First-principles data

| Crystal | Space group | System | Functional | Calculated band-gap energy [eV] | lab value |
|---|---|---|---|---|---|
| α-silver gallium oxide | R-3m | at 5 GPa | DFT (r2SCAN) | 1.15 | AgGaO2 (α, delafossite, R-3m) at ambient pressure: band gap = 2.38 eV |
| SiP | R-3m | - | revPBE0 | 1.74 | SiP (Cmc21): band gap = 1.71 eV |
| NaLiCu2S2 | Imm2 | - | HSE12s | 1.87 | - |
| AlAsB2P2 | I-4m2 | -1.5% (100) biaxial strain | r2SCAN+D4 | 0.58 | - |
| AcF6Ga | R-3m | at 8 GPa | r2SCAN50 | 13.24 | - |
| Ca6S5Se | C2/m | - | hybrid DFT (HSE06) | 3.33 | - |
| Ga3Ge2O14SbSr3 | P321 | +3% biaxial (0001) strain at constant perpendicular cell length | evGW@r2SCAN | 5.90 | - |
| AuAlS2 | R-3m | - | HSE03+SOC | 2.23 | - |
| CuInPd2 | Fm-3m | at the lattice parameters of HfPd2In | WC | 0.00 | - |
| InPd5 | P2/m | - | DFT (r2SCAN) | 0.00 | - |
| sodium metaborate | Cmc2_1 | +1.5% strain applied along the [010] axis | hybrid DFT (HSE06) | 5.96 | - |
| Cu2S2Se2SiZn | Fmm2 | -2% (001) biaxial strain | hybrid DFT (HSE06) | 2.09 | - |